First-principles data

1. SnPtY2O6 (space group R-3): LAK (remark: doubtful: it includes the strain energy of another functional's geometry) formation energy -2.34 eV atom⁻¹
2. WMo3S6Se2 (space group Pm), +0.5% uniaxial strain along [010]: PET-OMat-S+D3(BJ) (machine-learned potential) average volume per atom 18.1 Å³/atom
3. InSc2Y3N6 (space group P3m1), +1% (0001) biaxial strain, out-of-plane dimension fixed: PBE mean nearest-neighbour distance 2.371 angstrom, smallest first-neighbour distance of yttrium 2.403 angstrom, distance from Y to its farthest first-shell neighbor 2.446 angstrom
4. InMg (space group P-6m2): PBE electronic density of states near the Fermi level (within about 0.2 eV) 0.442 states/eV per atom
5. SnSiC2 (space group P6_3mc), -0.5% uniaxial strain parallel to [0001]: PBE elastic strain energy 0.405 meV per atom, uniaxial stress (tension positive) -1.924 GPa
6. Zn4SeTe3 (space group R3m): PBEsol average volume per atom 26.5 Å³/atom
7. ZnMgO2 (space group P4/mmm), -0.75% isotropic strain within the (001) plane: WC average volume per atom 9.5 Å³/atom
8. Ga8N5P3 (space group P3m1): MS2 calculated band gap 0.00 eV
9. rutile NbO2: PBEsol average volume per atom 11.6 Å³/atom [measured: NbO2 (I41/a): volume 11.71 Å³/atom (diffraction)]
10. Hg6S5Se (space group P3m1): MACE-MPA-0 (machine-learned potential) elastic stiffness c44 12.19 GPa
11. FeNiB2 (space group P2/c): PBEsol average volume per atom 7.7 Å³/atom
12. Ga2PAs (space group P3m1), -1.5% biaxial strain in the (0001) plane: WC+SOC calculated band gap 0.81 eV [measured: unstrained Ga2PAs (alloy, F-43m): band gap 2.0 eV (300 K)]
13. Al2Bi5LaO12 (space group Cm): PBEsol formation energy -2.00 eV atom⁻¹
14. cubic NbC: PBEsol electronic density of states near the Fermi level (within about 0.2 eV) 0.362 states/eV per atom, mean carrier speed at the Fermi energy 8.169 10⁵ m/s
15. Sb2SeTe2 (space group R3m): HSE06@PBE calculated minimum direct energy gap 0.328 eV [measured: Sb2SeTe2 (R-3m): band gap 0.34 eV (296 K, optical transmission)]
16. L12 Cu3Pd: PBEsol (remark: without LO-TO splitting) highest-frequency Γ mode without LO–TO splitting 250 cm^-1
17. MnCo2Fe3 (space group P-3m1), +2% (10-10) biaxial strain, out-of-plane dimension fixed: PBEsol (remark: doubtful) spin polarization P close to the Fermi level 31.88 %
18. IrLi (space group P-6m2): PBE (remark: doubtful) mass per unit volume 12.23 g/cm^3, mean nearest-neighbour distance 2.666 angstrom
19. Mo2W2Ta (space group C2/m): LDA calculated band gap 0.00 eV
20. TaHfVC3 (space group P3m1), +1.5% isotropic strain within the (0001) plane: PBE electronic density of states near the Fermi level (within about 0.4 eV) 0.341 states/eV per atom, elastic strain energy 8.474 meV per atom, average in-plane stress (σ_xx + σ_yy)/2 (tensile > 0) 8.355 GPa
21. pyrochlore Os2Cd2O7, -1% uniaxial strain parallel to [111]: r2SCAN average volume per atom 12.0 Å³/atom
22. zinc-blende CdS: PBEsol unit-cell parameter a 5.835 angstrom, mass per unit volume 4.831 g/cm^3, mean nearest-neighbour distance 2.526 angstrom [measured: a = 5.825 Å (cubic, 300 K), density 4.82 g/cm³ (cubic)]
23. CuPt-ordered AlGaAs2 (space group R3m), +3% uniaxial strain parallel to [0001]: GFN1-xTB (tight binding) elastic strain energy 5.903 meV per atom, uniaxial stress (tension positive) 2.742 GPa
24. GaInSe2 (space group R3m), -2.4% (0001) biaxial strain, out-of-plane dimension fixed: PBE+D3(BJ) elastic strain energy 10.25 meV per atom, average in-plane stress (σ_xx + σ_yy)/2 (tensile > 0) -2.616 GPa
25. chalcopyrite MgSiN2: RPBE (remark: doubtful: it includes the strain energy of another functional's geometry) energy per atom referenced to the Pna21 structure 30.05 meV per atom
26. Hg3S2Se (space group P-3m1), using the Pb3S2Se cell parameters: LDA electronic density of states near the Fermi level (within about 0.2 eV) 0.542 states/eV per atom
27. Rh5B4 (space group P6_3/mmc): r2SCAN electronic density of states near the Fermi level (within about 0.4 eV) 0.315 states/eV per atom
28. Al4TeSe2S (space group Cm): revPBE formation energy -0.45 eV atom⁻¹
29. SbO2 (space group P4_2/mnm): PBEsol average volume per atom 13.5 Å³/atom [measured: SbO2 (Pna21): volume 12.90 Å³/atom (diffraction)]
30. NiCoFe2 (space group P-6m2): PBEsol average volume per atom 10.6 Å³/atom
31. β-tin Si: PET-OMAD-S (machine-learned potential) (remark: without LO-TO splitting) highest-frequency Γ mode without LO–TO splitting 342 cm^-1 [measured: Si (Fd-3m): highest zone-centre phonon 520 cm⁻¹ (Raman scattering)]
32. PdPtGeSi (space group Pmn2_1): PBE electronic density of states near the Fermi level (within about 0.4 eV) 0.260 states/eV per atom